First-principles data

Task: estimate the r2SCAN result for LaTa7O19 (P-6c2).
Answer: refractive indices for light polarised (across c) 2.240 and refractive indices for light polarised (along c) 2.310

Task: estimate the r2SCAN and r2SCAN+rVV10 result for BaCa2SbAs (P4mm).
Answer: refractive indices for light polarised (across c) 2.522 and refractive indices for light polarised (along c) 2.431

Q: What does r2SCAN and r2SCAN+rVV10 give for β-Cu2HgI4?
A: The refractive indices for light polarised (across c) is 2.532 and the refractive indices for light polarised (along c) is 2.569.
Measurements on Cu2HgI4 (I-42m) find a refractive index of 2.168 (film, at 1064 nm).

Task: estimate the r2SCAN result for TlZnPO4 (P21).
Answer: refractive indices for light polarised (along b) 1.810, refractive indices for light polarised (at θ = 72° from z and φ = 180° from x) 1.810 and refractive indices for light polarised (at θ = 18° from z and φ = 0° from x) 1.811

Task: estimate the r2SCAN result for Hf2Sb2S7 (Imm2).
Answer: refractive indices for light polarised (along a) 2.858, refractive indices for light polarised (along b) 3.326 and refractive indices for light polarised (along c) 2.418

Task: estimate the r2SCAN and r2SCAN+rVV10 result for ordered CdSe0.25S0.75 (R3m).
Answer: refractive indices for light polarised (across c) 2.403 and refractive indices for light polarised (along c) 2.394
Measurements on CdSe0.25S0.75 (alloy, P63mc) find a refractive index of 2.32 (film, transmission).

Task: estimate the r2SCAN and r2SCAN+rVV10 result for Sr2MgP2 (Cmc21).
Answer: refractive indices for light polarised (along a) 2.635, refractive indices for light polarised (along b) 2.588 and refractive indices for light polarised (along c) 2.642

Q: What does r2SCAN give for Cu2SiSe3 (Cmc21)?
A: The refractive indices for light polarised (along a) is 3.049, the refractive indices for light polarised (along b) is 3.025 and the refractive indices for light polarised (along c) is 3.239.

Task: estimate the r2SCAN result for LaV3O9 (C2221).
Answer: refractive indices for light polarised (along a) 1.966, refractive indices for light polarised (along b) 1.938 and refractive indices for light polarised (along c) 1.839

Q: What does r2SCAN give for SrS3O9 (P21)?
A: The refractive indices for light polarised (along b) is 1.542, the refractive indices for light polarised (at θ = 39° from z and φ = 180° from x) is 1.582 and the refractive indices for light polarised (at θ = 51° from z and φ = 0° from x) is 1.610.

Task: estimate the r2SCAN result for SrC2O2N2 (R3c).
Answer: refractive indices for light polarised (across c) 1.827 and refractive indices for light polarised (along c) 1.530

Q: What does r2SCAN give for ZnGaAlTe2Se2 (P1)?
A: The refractive indices for light polarised (at θ = 83° from z and φ = 178° from x) is 2.657, the refractive indices for light polarised (at θ = 61° from z and φ = 84° from x) is 2.677 and the refractive indices for light polarised (at θ = 30° from z and φ = −80° from x) is 2.746.

Q: What does r2SCAN give for Sc2(SeO3)3·3H2O (R3c)?
A: The refractive indices for light polarised (across c) is 1.712 and the refractive indices for light polarised (along c) is 1.757.

Q: What does r2SCAN give for CsNa3P4O12·4H2O (Imm2)?
A: The refractive indices for light polarised (along a) is 1.493, the refractive indices for light polarised (along b) is 1.486 and the refractive indices for light polarised (along c) is 1.476.

Q: What does r2SCAN and r2SCAN+rVV10 give for BaAg2GeSeS3 (P1)?
A: The refractive indices for light polarised (at θ = 86° from z and φ = −135° from x) is 2.388, the refractive indices for light polarised (at θ = 53° from z and φ = 132° from x) is 2.533 and the refractive indices for light polarised (at θ = 37° from z and φ = −40° from x) is 2.600.

Q: What does r2SCAN give for TlZnAsO4 (P21)?
A: The refractive indices for light polarised (at θ = 42° from z and φ = 180° from x) is 1.877, the refractive indices for light polarised (at θ = 48° from z and φ = 0° from x) is 1.883 and the refractive indices for light polarised (along b) is 1.885.

Q: What does r2SCAN and r2SCAN+rVV10 give for CaAu2F12 (P-4m2)?
A: The refractive indices for light polarised (across c) is 1.599 and the refractive indices for light polarised (along c) is 1.594.

Task: estimate the r2SCAN result for SrAg2GeS4 (I222).
Answer: refractive indices for light polarised (along a) 2.569, refractive indices for light polarised (along b) 2.499 and refractive indices for light polarised (along c) 2.324

Q: What does r2SCAN give for Na3Y(CO3)3 (Ama2)?
A: The refractive indices for light polarised (along a) is 1.599, the refractive indices for light polarised (along b) is 1.592 and the refractive indices for light polarised (along c) is 1.552.

Q: What does r2SCAN give for Al2SnTe (I-42d)?
A: The refractive indices for light polarised (across c) is 3.361 and the refractive indices for light polarised (along c) is 3.405.

Task: estimate the r2SCAN result for Zn(OH)2 (P212121).
Answer: refractive indices for light polarised (along a) 1.611, refractive indices for light polarised (along b) 1.609 and refractive indices for light polarised (along c) 1.610
In the lab, it shows a refractive index of 1.5705 (at 589 nm, least principal value) and a refractive index of 1.572 (wülfingite, at 589 nm, least principal value).

Q: What does r2SCAN give for Zn3SeS2 (Cc)?
A: The refractive indices for light polarised (at θ = 85° from z and φ = 0° from x) is 2.397, the refractive indices for light polarised (along b) is 2.398 and the refractive indices for light polarised (at θ = 5° from z and φ = 180° from x) is 2.399.

Q: What does r2SCAN give for La2Cu2O2SeS (P4mm)?
A: The refractive indices for light polarised (across c) is 2.690 and the refractive indices for light polarised (along c) is 2.489.

Q: What does r2SCAN give for Cs3B6H12S4Br (P63mc)?
A: The refractive indices for light polarised (across c) is 1.713 and the refractive indices for light polarised (along c) is 1.716.